[DFT (LDA)] Na2CdMnCl6 in R3: magnetic moment = 0.5 μB per atom
[DSH] CsGdSe2 in P63/mmc, on the lattice of CsGdS2: magnetic moment = 1.8 μB per atom
[DFT-PBEsol] α-MnMoO4-type chromium orthovanadate in C2/m, at 4.5 GPa: magnetic moment = 0.5 μB per atom
[DD-RSH-CAM] Cs2MnF2Cl4 in I4/mmm: magnetic moment = 0.3 μB per atom
[PBEsol+U+SOC] GdCoPb₅ in P4/mmm, on the lattice of GdCoIn5: magnetic moment = 1.1 μB per atom
[DFT-PBEsol] manganese diselenide in Cmmm: magnetic moment = 0.0 μB per atom; vs experimental value: MnSe2 (P-3m1): saturation moment per atom = 1.3 μB (monolayer, film, approximate, MBE-grown on GaSe-seeded GaAs)
[PBEsol+SOC] Mn₂ZnGa in P4/mmm: magnetic moment = 1.3 μB per atom
[DFT-PBEsol] shandite-type Co₃Sn₂S₂, -0.5% biaxial strain in the (10-10) plane (remark: doubtful: the smearing may have much effect on the result): magnetic moment = 0.1 μB per atom; vs experimental value: unstrained Co3Sn2S2 (R-3m): saturation moment per atom = 0.1286 μB (single crystal, 2 K, SQUID magnetometry)
[DFT-PBEsol] GdPd2In3 in P6/mmm: magnetic moment = 1.2 μB per atom
[DFT (LDA)] Ni3Pt4Cu in P4/mmm, +1% uniaxial strain along [001]: magnetic moment = 0.3 μB per atom
[LDA (VWN)] NdNiO2 in P4/mmm: magnetic moment = 0.7 μB per atom
[AM05] VRuCoNi in Pmmm: magnetic moment = 0.1 μB per atom
[DFT-PBEsol] MnFe₅Al₆ in P4/mmm, +1.12% shear strain between [110] and [001]: magnetic moment = 0.4 μB per atom
[DFT-r2SCAN] NbRe₂Se₂Te₄ in P3m1: magnetic moment = 0.3 μB per atom
[DFT-HSE06] RbMnTe₂ in I4̄m2: magnetic moment = 1.0 μB per atom
[DFT (LDA)] Mo₂TaVSe₈ in Pmm2: magnetic moment = 0.0 μB per atom
[DFT (LDA)] FeRh₂Al in P4/mmm, spins up-up-down: magnetic moment = 0.4 μB per atom
[DFT (LDA)] CaCoNiPb2 in P42/mmc: magnetic moment = 0.2 μB per atom
[TASK] Np₂Rh₂Sn in P4/mbm, +3% uniaxial strain along [001], other dimensions held: magnetic moment = 1.5 μB per atom
[DFT-PBEsol] CrPt₇ in I4/mmm: magnetic moment = 0.3 μB per atom
[DFT-r2SCAN] Nb₂MoIr₃Co₆ in Pmmm, -2.4% biaxial strain in the (001) plane: magnetic moment = 0.3 μB per atom
[HISS] SrMnNiGa2 in C2: magnetic moment = 0.8 μB per atom
[DFT-r2SCAN] monoclinic double perovskite Sr₂CrSbO₆ in C2/m, spins parallel: magnetic moment = 0.3 μB per atom
[WC] Fe₂Co in P3̄m1, -1.2% biaxial strain in the (0001) plane: magnetic moment = 2.2 μB per atom